Computed values

iron(III) tantalate (space group P-42$_{1}$m) by a test of r²SCAN+rVV10's magnetic order (no splitting calculated) => HSE06 mean altermagnetic band splitting 0.000 eV
UPt$_{2}$Ge$_{2}$ (space group P4/nmm) by r2SCAN meta-GGA => maximum magnetic moment on an individual atom 2.57 μ_B, magnetization 0.00 T, magnitude of the spin polarisation P at the Fermi energy 0.0 %, E(lowest non-FM order) − E(FM) -147 meV per magnetic atom
tetragonal sodium thioantimonate (space group P-42$_{1}$c) by HSE06 hybrid DFT => theoretical minimum direct energy gap 3.10 eV
GdBrCl (space group R3m) by r²SCAN+rVV10 => density 5.42 g/cm3, energy above the convex hull of competing phases 4 meV atom⁻¹, E$_{coh}$ per atom 4.56 eV atom⁻¹
AlMoSCl$_{4}$ (space group P4/n) by r²SCAN+U+rVV10 => maximum magnetic moment on an individual atom 1.77 μ_B, magnetization 0.00 T, E(lowest non-FM order) − E(FM) -287 meV per magnetic atom
magnesium germanium phosphide (space group Pmc2$_{1}$) by HSE06 hybrid DFT => theoretical electronic band gap 1.13 eV [experimental value: MgGeP2 (sphalerite, F-43m): band gap 2.0 eV]
KAuPb (space group P6$_{3}$/mmc) by r2SCAN meta-GGA => net magnetization 0.00 μB/atom
Ti$_{3}$Al$_{2}$B$_{4}$N$_{3}$ (space group P-3m1) by DFT (PBE) => net magnetization 0.00 μB/atom
vacancy-ordered double perovskite Cs2HfBr6 (space group Fm-3m) by G0W0 from r²SCAN => offset of the lowest direct bandgap above the fundamental bandgap in one-shot GW before excitonic corrections 0.02 eV
LuRhIn (space group Pnma) by r2SCAN meta-GGA => bulk modulus B 113 GPa
PbFe$_{2}$O$_{4}$·H$_{2}$O (space group Cm) by r²SCAN+rVV10 => net magnetization 0.00 μB/atom
A15 Zr$_{3}$Au by DFT (PBE) => atomic volume 21.1 A^3/atom [experimental value: volume 20.64 Å³/atom (diffraction)]
DyPtCuGe2 (space group P4/nmm) by DFT (PBE) => bulk modulus B 114 GPa
Mg$_{5}$Co$_{2}$O$_{7}$ (space group C2/m) by r²SCAN+U => maximum magnetic moment on an individual atom 2.59 μ_B, magnetization 0.00 T, E(lowest non-FM order) − E(FM) -48 meV per magnetic atom
sodium trifluoroberyllate (space group P2$_{1}$2$_{1}$2$_{1}$) by HSE06 hybrid DFT => theoretical electronic band gap 9.63 eV
Li$_{2}$InGaTe$_{4}$ (space group Pm) by HSEsol => theoretical minimum direct energy gap 1.58 eV, density 4.83 g/cm3, energy above the convex hull of competing phases 15 meV atom⁻¹